Computed values

AM05 gives cubic Co1 Ge1 Ni2 (space group F-43m) an electronic density of states near the Fermi level (within about 0.2 eV) of 1.144 states/eV per atom and a mean Fermi speed of 1.906 10⁵ m/s.

rev-vdW-DF2 gives trigonal As3 Ga1 In5 N3 (space group P3m1) (remark: doubtful: it includes the strain energy of another functional's geometry) a formation energy of 0.23 eV per atom.

DFT (PBEsol) predicts that rock-salt ZnO (space group Fm-3m) (-1% uniaxial strain along [111]) has a total energy per atom referenced to zero strain of 0.659 meV/atom and a longitudinal stress in uniaxial tension (+) or compression (−) of -2.188 GPa.

r2SCAN meta-GGA gives orthorhombic Se1 Te1 Zr2 (space group Pmc2_1) a lattice constant a of 3.695 Å, a unit-cell parameter b of 6.857 Å, a unit-cell parameter c of 7.239 Å, a mass per unit volume of 7.045 g/cm3 and a mean nearest-neighbor separation of 2.785 Å.

r2SCAN meta-GGA predicts that tetragonal Ge1 Si1 Ti2 V2 (space group I4mm) has a formation energy of -0.67 eV per atom.

Experiment gives unstrained Sc2S3 (Fddd) a band gap of 2.8 eV. r²SCAN+D3(BJ) gives orthorhombic Sc2S3 (scandium(III) sulfide) (space group Fddd) (biaxial ε∥ = +1.2%, (001) plane) a calculated Eg^dir of 1.349 eV.

r²SCAN+rVV10 predicts that orthorhombic As1 B2 In2 N3 (space group Imm2) has a formation energy of 0.01 eV per atom.

MACE-MPA-0 (machine-learned potential) predicts that CaMg2Hf9P3 (space group P-3m1) has a formation energy of -0.22 eV per atom.

HISS predicts that tetragonal Cu2 Li1 Y2 (space group P4/mbm) (at 8 gigapascals) has a calculated band-gap energy of 0.00 eV.

MN15-L predicts that Co6PtNi2 (space group P-3m1) has an electronic density of states near the Fermi level (within about 0.2 eV) of 0.854 states/eV per atom, a spin polarization near the Fermi level of -72.70 % and a largest atomic spin magnetic moment of 2.018 μB.

As measured, Cs2CeCl6 (P-3m1) has a volume of 32.48 Å³/atom (diffraction). PBEsol0 gives cubic Cs2CeCl6 (cesium hexachlorocerate(IV)) (space group Fm-3m) an atomic volume of 32.6 A^3/atom.

r2SCAN meta-GGA predicts that rhombohedral Al1 P1 Se1 Zn1 (space group R3m) has a harmonic average of the effective mass of holes over crystal directions of 0.334 m0, a GH of 40.90 GPa, a Young's modulus (Voigt–Reuss–Hill average) of 104.3 GPa, a single-crystal elastic constant C11 of 140.4 GPa and a single-crystal elastic constant C12 of 50.08 GPa.

r2SCAN meta-GGA predicts that cubic Fe1 K1 O3 (space group Pm-3m) (constrained to the KOsO3 lattice) has a bulk modulus B of 92 GPa.

r²SCAN+SOC predicts that rhombohedral Ba1 Ir1 La2 (space group R-3m) (biaxial ε∥ = -1%, (0001) plane) has an atomic volume of 40.9 A^3/atom.

rSCAN gives tetragonal Cs1 Ge2 La1 O6 (space group P4/mmm) (remark: doubtful: the gap is so narrow that the bands may be crossed or inverted) a calculated Eg^dir of 0.230 eV.

RPA@r²SCAN gives tetragonal Cu1 Ir2 Pt1 (space group P4/mmm) a formation energy of 0.17 eV per atom.

DFT (PBEsol) predicts that hexagonal Ga1 N2 Ni1 Zr4 (space group P-6m2) (biaxial ε∥ = +0.75%, (0001) plane) has an atomic volume of 15.2 A^3/atom.

LDA (VWN) gives AuCu (space group Pm-3m) (-1.2% biaxial strain in the (001) plane) an electronic density of states near the Fermi level (within about 0.2 eV) of 0.309 states/eV per atom and a mean Fermi speed of 10.63 10⁵ m/s.

Experiment gives AgGaS2 (I-42d) a volume of 21.30 Å³/atom (diffraction). DFT-LDA gives AgGaS2 (space group R3m) an atomic volume of 18.1 A^3/atom.

r²SCAN+D3(BJ) predicts that hexagonal Mo2 Se6 W1 (space group P-6m2) (biaxial ε∥ = -1.5%, (0001) plane) has a calculated band-gap energy of 1.12 eV.

Experimentally, unstrained As1 S3 Tl3 (R3m) has a volume of 26.41 Å³/atom (diffraction). vdW-DF-cx predicts that rhombohedral As1 S3 Tl3 (space group R3m) (biaxial ε∥ = -0.8%, (0001) plane) has an atomic volume of 25.8 A^3/atom.

SCAN predicts that Li2HCl (space group R-3m) has a calculated Eg^dir of 4.638 eV.

DFT-LDA gives orthorhombic Ga1 In5 P4 Sb2 (space group Pmm2) an atomic volume of 26.9 A^3/atom.

PBEsol+DMFT gives orthorhombic Ag1 Cu2 Ga1 S4 (space group Pmn2_1) (uniaxial [001] strain of -2%) a largest long-lived d-shell local moment in the paramagnetic state of 0.031 μB, a highest instantaneous on-site magnetic moment of the d electrons of 0.466 μB and a quasiparticle mass renormalization of 1.016.